Computed values

formula & space group & system & theory & result & experiment \\
\hline
PbFCl-type bismuth oxide bromide & - & - & an optimally tuned hybrid with spin-orbit coupling & theoretical band gap 3.21 eV & band gap 2.64 eV (matlockite, indirect) \\
CaMg2 & No. 227 & - & r²SCAN & resistivity at 300 K of a square wire 8 nm wide in r2SCAN 27.6 μΩ cm & - \\
Ag3AsS3 & R3c & - & r²SCAN & density 5.41 g/cm³; energy above competing phases -6 meV/atom; cohesive energy 3.07 eV/atom & density 5.63 g/cm³ (proustite, single crystal) \\
MgMnI6 & No. 146 & - & r2SCAN+rVV10 & formation energy -0.69 eV per atom & - \\
sulfur tetrabromide (SBr4) & No. 59 & - & r2SCAN+rVV10 & theoretical band gap 1.18 eV & - \\
ZnP3S3 & No. 2 & - & r2SCAN+rVV10 with independent particles and HSE06's gap & electronic permittivity by independent particles 6.98; spread of the onset of absorption between polarisations 1.34 eV; limiting solar efficiency of a film 500 nm thick 27.9 %; absorption coefficient at 589 nm 4.83 per μm & - \\
zircon-type scandium vanadate & No. 141 & - & PBEsol, of the electrons alone & refractive index 2.258; birefringence 0.205 & - \\
Ni3Sn-type lanthanum trialuminide & No. 194 & - & r²SCAN & volume 22.4 Å³ per atom & - \\
ZrIBr & P21/m & - & r2SCAN+rVV10 & density 5.67 g/cm³; cohesive energy 4.22 eV/atom & - \\
Hf4BSe3 & R3m & - & r²SCAN & net magnetic moment 0.00 μB per atom & - \\
α-lithium aluminum oxide & - & - & r2SCAN+D4 & net magnetic moment 0.00 μB per atom & - \\
LiCdPS4 & I-4 & - & r2SCAN, static, by perturbation theory & powder-averaged static d 10.40 pm/V; largest static d for like polarisations 14.21 pm/V & - \\
NaTlSe2 & No. 141 & - & r²SCAN & density 6.17 g/cm³; energy above competing phases 29 meV/atom; cohesive energy 2.71 eV/atom & - \\
4H-tin disulfide & - & - & HSE06 & theoretical least direct gap 2.39 eV; theoretical band gap with spin-orbit coupling 2.15 eV & band gap 2.22 eV (4-layer polytype, optical absorption); SnS2 (P-3m1): smallest direct gap 2.88 eV (optical measurement) \\
HgCdAsBr & No. 24 & - & r²SCAN & formation energy -0.40 eV per atom & - \\
AlAsSe3 & No. 36 & start: r²SCAN & GW (G0W0@r2SCAN) & theoretical band gap 1.84 eV & - \\
Pt7Al & No. 225 & - & PBEsol with the coupling to phonons & Sommerfeld coefficient γ 32.98 mJ/(mol K²) & - \\
TiNbS4 & No. 10 & - & r²SCAN & theoretical band gap 0.00 eV & - \\
copper silver selenide (AgCuSe) & No. 129 & - & r2SCAN+rVV10 & volume 17.2 Å³ per atom & AgCuSe (Pmmn): volume 17.57 Å³/atom (diffraction) \\
BaRh2P2 & No. 139 & - & r²SCAN & volume 19.8 Å³ per atom & - \\
potassium tin tribromide (KSnBr3) & No. 161 & - & r2SCAN+rVV10 & static dielectric constant 19.5 & - \\
LiAl2B4 & No. 71 & - & r²SCAN & net magnetic moment 0.00 μB per atom & - \\
CaPb5Sn2 & I4/mmm & - & GGA-PBE & net magnetic moment 0.00 μB per atom & - \\
Ba2Cu2ThS5 & No. 12 & - & r²SCAN & net magnetic moment 0.00 μB per atom & - \\